According to r2SCANh, Ca2TiSnO6 (space group I4/m) has a calculated band gap of 4.78 eV. According to DFT-r2SCAN, intermetallic CoAgAl<sub>2</sub> (space group P4/mmm) (-3% biaxial strain in the (001) plane, other dimensions held) has a calculated band gap of 0.00 eV. According to DFT-HSE06, BiScO3 (space group Pnma) (+3% uniaxial strain along [100]) has a calculated band gap of 3.92 eV. At the DFT-r2SCAN level, NaLiMg<sub>2</sub>F<sub>6</sub> (sodium lithium magnesium fluoride) (space group Amm2) (+2% biaxial strain in the (100) plane, other dimensions held) shows a calculated band gap of 7.90 eV. According to DFT-HSE06, BaSrZr2Se6 (space group P-6m2) (on the lattice of BaSrZr2S6) has a calculated band gap of 0.00 eV. At the rev-vdW-DF2 level, GeSnO<sub>2</sub> (space group P4mm) shows a calculated band gap of 0.56 eV. At the PW91 level, HgZn<sub>2</sub>SeTe<sub>2</sub> (space group P3m1) shows a calculated band gap of 0.00 eV. At the DFT-PBE level, defect chalcopyrite Ga<sub>2</sub>MnS<sub>4</sub> (spins alternating (101) planes) shows a calculated band gap of 1.55 eV. In experiments on Ga2MnS4 (I-4), the band gap is 3.75 eV (single crystal, along c, spectroscopic ellipsometry). According to PBE+D3(BJ), InP (space group R-3m) has a calculated band gap of 0.55 eV. Experiment gives InP (sphalerite, F-43m) a band gap of 1.35 eV (at Γ). According to WC, Sn3ReS8 (space group P-6m2) has a calculated band gap of 0.00 eV. At the DFT-HSE06 level, CaCo2O4 (space group Pnma) shows a calculated band gap of 3.49 eV. According to SCAN, HFeS<sub>2</sub> (space group Cmcm) (at 12 GPa) (remark: doubtful) has a calculated band gap of 0.00 eV. At the HSE06@PBE level, SnZnO<sub>2</sub> (tin zinc oxide) (space group P4mm) (at 3 GPa) shows a calculated band gap of 1.52 eV. According to DFT-HSE06, an ultrathin sheet of GeSb<sub>2</sub>S<sub>4</sub> (-1.2% uniaxial strain in its plane, at right angles to a shortest lattice vector) (remark: doubtful: the step to a band edge, which was taken from another method's bands, may not hold here) has a calculated band gap of 0.41 eV. According to PBE+D3(BJ), Sn<sub>3</sub>PtSe<sub>8</sub> (tin platinum selenide) (space group C2/m) (remark: doubtful: the gap is so narrow that the bands may be crossed or inverted) has a calculated band gap of 0.07 eV. According to GW (G₀W₀@PBE), SrTiO3 (space group Amm2) has a calculated band gap of 3.45 eV. In the lab, SrTiO3 (perovskite) shows a band gap of 3.2 eV (indirect, approximate).